Calculated properties

- Na2MgAl2SiO4(PO4)2 [I41/acd]: DFT (r2SCAN) shear modulus 92 GPa, modulus of elasticity 229 GPa
- TiV4Ge3 [I4/mcm]: DFT (r2SCAN) highest magnetic moment on any atom 1.46 Bohr magnetons, magnetization 0.00 T, magnitude of the spin polarization at the Fermi level 0.00 %, lowest energy among non-FM spin configurations, referenced to FM -62 meV per magnetic atom
- Ba3ZnO4 [Cmm2, #35]: DFT (r2SCAN) E_f -2.44 eV/atom
- wolframite-type ScNbO4 [P2/c]: hybrid DFT (HSE06) computed bandgap energy 5.20 eV [measured: band gap = 4.8 eV (monoclinic wolframite-type, powder, UV-vis diffuse reflectance)]
- Hf2ReCo [Fm-3m, #225]: DFT (r2SCAN) E_f -0.41 eV/atom
- Re3Co [P63/mmc, #194]: DFT (r2SCAN) density 18.93 g/cm^3, decomposition energy (negative if stable) -9 meV atom⁻¹, cohesive energy E_c 6.85 eV/atom, electronic DOS g(E_F) 0.68 per eV per atom
- AcCuSb2(103) [I4/mmm, #139]: r2SCAN+rVV10 surface energy γ 0.95 J m-2
- Mg5Bi2Te2 [I-42d, #122], Na substitutional on Mg (NaMg): the study of a defect (r2SCAN+rVV10, against HSE06's band edges, with one trapped carrier's self-interaction removed) E_form (mid-gap Fermi level, growth conditions favoring the defect) 0.70 eV
- α-TeO2 [P41212]: DFT (r2SCAN) density 5.87 g/cm^3, decomposition energy (negative if stable) -63 meV atom⁻¹, cohesive energy E_c 3.71 eV/atom [measured: density = 5.75 g/cm³, cohesive energy = 241.8 kcal/mol]
- WSi2O7 [P4212, #90]: DFT (r2SCAN) total magnetic moment per atom 0.00 μB per atom
- Bi2O3 [P4/nmm, #129]: the study of doping limits (r2SCAN+rVV10, against HSE06's band edges) n-type pinning energy below the CBM -0.72 eV
- K2PaCl6 [P21/c, #14]: r2SCAN+rVV10 incompressibility 12 GPa
- GdSc22CrTe12Se24 [Pm, #6]: r2SCAN+rVV10 computed bandgap energy 0.71 eV
- CaTh(PO4)2 [I-4m2, #119]: DFT (r2SCAN) shear modulus 49 GPa, modulus of elasticity 132 GPa
- Bi4O7 [P-1, #2]: DFT (r2SCAN) density 9.15 g/cm^3, decomposition energy (negative if stable) -13 meV atom⁻¹, cohesive energy E_c 3.83 eV/atom
- Ba10Ga4O(310) [I222, #23]: r2SCAN+rVV10 (remark: perhaps lowered by a distortion) surface energy γ 0.41 J m-2
- Co2Ir3(0001) [P63/mmc, #194]: DFT (r2SCAN) surface energy γ 1.85 J m-2
- Ti4MoB2HTe [C2/m, #12]: DFT (r2SCAN) E_f -0.62 eV/atom
- Ag3CdGa2Te6 [Pm, #6]: DFT (r2SCAN) incompressibility 44 GPa
- Zr5Ge3Te [P21/c, #14]: DFT (r2SCAN) incompressibility 119 GPa
- Ni6IrCu(100) [Fm-3m, #225]: DFT (r2SCAN) surface energy γ 2.47 J m-2
- Rb31Ga(BF4)2Br24Cl6 [R3m, #160]: r2SCAN+rVV10 computed E_g (direct) 4.45 eV
- UO2(SeO3) [P21/m, #11]: r2SCAN+D4 E_f -2.24 eV/atom [measured: formation enthalpy = -1522.2 kJ/mol (298.15 K)]
- HgCdAs4 [F222, #22]: hybrid DFT (HSE06) computed E_g (direct) 1.02 eV, computed band gap with SOC 0.22 eV